BeHfN2 (P3m1) / DFT-PBEsol / calculated smallest valence-to-conduction band separation at the same k-point 2.58 eV
Mg8Hg7RuSe8S8 (Cm, monoclinic) / r²SCAN+rVV10 / average volume per atom 25.4 A^3/atom
YZrFe6B4 (Pmmm, orthorhombic) / DFT-r2SCAN / K0 191 GPa
BaScHf3Ta2Sb3S18 (P321, trigonal), (0001) facet / DFT-r2SCAN (remark: may be polar) / surface energy γ 0.23 J/m^2
Mg3NiSbTe2 (R3m), (11-20) surface / DFT-r2SCAN (remark: on (11−20), with the saddle 0.45 eV below the gas) / energy barrier for dissociating gaseous H2 on the surface (r²SCAN) 0 eV
Al3TaW3N8 (P63/mmc) / DFT-r2SCAN / average volume per atom 9.6 A^3/atom
MgPt2Zn (I4/mmm) / DFT-r2SCAN / ΔEf -0.78 eV/atom
W3AlB3 (Cmcm, orthorhombic) / DFT-r2SCAN / net magnetization 0.00 μ_B/atom
LiAl7As6S2 (Pmc21) / r²SCAN+rVV10 / net magnetization 0.00 μ_B/atom
CoCr2O6 (P42/mnm, tetragonal) / DFT-r2SCAN / density 5.26 g/cm^3 / energy relative to the most stable decomposition products 16 meV atom⁻¹ / cohesive energy of the solid 5.02 eV/atom / density of states at the Fermi energy 0.15 per eV per atom
CaMgW2O8 (P21/c, monoclinic) / PBEsol ΔSCF, scaled to measurement / predicted lowest Ce³⁺ 4f → 5d excitation energy 3.66 eV
Tl2GeO3 (P-1, triclinic) / HSEsol / ΔEf -1.23 eV/atom
AlB2 (aluminum diboride) (P6/mmm, hexagonal) / r²SCAN+rVV10 / average volume per atom 8.4 A^3/atom
In32As2Te15S31 (Cm, monoclinic), no spin / HSEsol / average volume per atom 31.5 A^3/atom
Cs3YAs2 (Ibam, orthorhombic) / DFT-r2SCAN / shear modulus G 7 GPa / Young's modulus 18 GPa
Cu2PtGa (P4/mmm, tetragonal), (111) facet / r²SCAN+rVV10 / work function φ 4.98 eV
Ca3ZnGe3 (C2/m, monoclinic) / DFT-r2SCAN / density 4.19 g/cm^3 / energy relative to the most stable decomposition products 29 meV atom⁻¹ / cohesive energy of the solid 3.44 eV/atom / density of states at the Fermi energy 0.21 per eV per atom
Zn2InAlAs2S2 (P21, monoclinic) / DFT-r2SCAN / net magnetization 0.00 μ_B/atom
Sr2BiVO6 (Cmc21) / DFT-r2SCAN / density 5.33 g/cm^3 / energy relative to the most stable decomposition products -2 meV atom⁻¹ / cohesive energy of the solid 5.42 eV/atom
Ag2PtS3 (C2/m) / r²SCAN+rVV10 / density 7.11 g/cm^3 / energy relative to the most stable decomposition products 74 meV atom⁻¹ / cohesive energy of the solid 3.82 eV/atom
Al2Hf4N3 (P-3m1, trigonal) / DFT-r2SCAN / density 10.49 g/cm^3 / cohesive energy of the solid 6.53 eV/atom / density of states at the Fermi energy 0.342 per eV per atom
Zr2Si2SbTe (P4mm, tetragonal) / DFT-r2SCAN / average volume per atom 20.7 A^3/atom
NH4Cd2F5 (Pnma, orthorhombic) / DFT-r2SCAN / shear modulus G 23 GPa / Young's modulus 62 GPa
LiSr2(SO4)2(OH) (P31, trigonal) / DFT-PBEsol / calculated smallest valence-to-conduction band separation at the same k-point 5.05 eV